- NaGaSe2 [No. 140]: HSE theoretical direct band gap 2.76 eV
- Cd2Zn2Te3Se [No. 5]: HSE theoretical direct band gap 1.76 eV, bandgap calculated with spin–orbit coupling (SOC) 1.52 eV
- LaIr2O6 [No. 162]: HSE theoretical direct band gap 0.81 eV
- SrSiN2 [No. 14]: HSE theoretical direct band gap 4.20 eV, bandgap calculated with spin–orbit coupling (SOC) 4.07 eV; vs lab value: optical gap = 4.2 eV (roughly, at an unstated temperature), band gap = 4.2 eV (powder, diffuse reflectance)
- Ca2Al2O5 [Ima2]: HSE theoretical direct band gap 5.33 eV
- Rb3GaF6 [No. 225]: HSE theoretical direct band gap 8.26 eV
- Na3MoO4 [No. 31]: r2SCAN+U+rVV10 theoretical direct band gap 1.66 eV
- ZnCo2O3(O2) [No. 12], spin-unpolarized: r²SCAN theoretical direct band gap 1.55 eV
- 6H-Ba3GdRu2O9: HSE theoretical direct band gap 1.54 eV
- Mg2GaSbO6 [No. 146]: HSE theoretical direct band gap 5.25 eV, bandgap calculated with spin–orbit coupling (SOC) 5.06 eV
- CdMnTe2 [No. 160]: r2SCANh theoretical direct band gap 2.31 eV, bandgap calculated with spin–orbit coupling (SOC) 2.15 eV, mass density 5.23 g/cm3, energy relative to competing phases 4 meV atom⁻¹; vs lab value: CdMnTe2 (alloy, F-43m): band gap = 2.2 eV (293 K, optical absorption edge), band gap = 2.1 eV (293 K, optical absorption edge)
- löllingite (iron diarsenide): HSE theoretical direct band gap 1.74 eV, bandgap calculated with spin–orbit coupling (SOC) 1.31 eV; vs lab value: band gap = 0.2 eV (marcasite, single crystal, electrical resistivity)
- ordered Mg0.75Hg0.25Te [No. 215]: HSE theoretical direct band gap 1.99 eV, bandgap calculated with spin–orbit coupling (SOC) 1.70 eV
- SrCa3Hf4O12 [Pm]: HSE theoretical direct band gap 6.07 eV, bandgap calculated with spin–orbit coupling (SOC) 5.99 eV
- PbHg2O4 [No. 12]: HSE theoretical direct band gap 1.46 eV
- LiSbS2 [No. 15]: HSE theoretical direct band gap 1.00 eV, bandgap calculated with spin–orbit coupling (SOC) 0.89 eV